Computed values

PET-OMat-S (machine-learned potential) predicts that In2GaSb3 (P3m1) has a mean atomic volume of 34.4 Å³ per atom.

MACE-MPA-0 (machine-learned potential) gives ordered PbGe0.5Si0.5O4 (Pmmm) a mean atomic volume of 12.0 Å³ per atom.

PET-OMat-S (machine-learned potential) gives AlFe (Pm-3m) a mean atomic volume of 11.9 Å³ per atom. Measurements on AlFe (Pm-3m) find a volume of 12.32 Å³/atom (diffraction).

Tersoff (force field) predicts that silica (SiO2) (Cc) has a mean atomic volume of 15.8 Å³ per atom. Experiment gives SiO2 (Cc) a volume of 14.74 Å³/atom (diffraction).

DFT (PBEsol) gives Al3AsSb2 (Imm2) a mean atomic volume of 26.9 Å³ per atom.

DFT (PBEsol) predicts that WTiC2 (R-3m) has a mean atomic volume of 10.0 Å³ per atom.

PET-OMat-S (machine-learned potential) gives La4AlFe3O12 (Im-3m) a mean atomic volume of 11.9 Å³ per atom.

PET-MAD-S 1.6 (machine-learned potential) gives Cs2PtCl3F3 (Fmm2) a mean atomic volume of 26.0 Å³ per atom.